MS0 predicts that tetragonal UAsTe (space group #129) (+4.5% (001) biaxial strain, out-of-plane dimension fixed) has a net spin moment of 0.83 μB/atom. Experiment gives unstrained UAsTe (I4/mmm) a saturation moment per atom of 0.43 μB (magnetization).
MACE-MPA-0 (machine-learned potential) predicts that triclinic BeAg2SiTe3S (space group #1) has a softest optical mode frequency at q = 0 (negative if unstable) of 31.82 cm^-1.
SevenNet-l3i5 (machine-learned potential) predicts that monoclinic GeSe3 (space group #11) (remark: doubtful: it includes the strain energy of another functional's geometry) has a ΔEf of 0.02 eV per atom.
PET-MAD-S 1.6 (machine-learned potential) predicts that LiZn2AlSe4 (space group I-4) has a softest optical mode frequency at q = 0 (negative if unstable) of 78.03 cm^-1.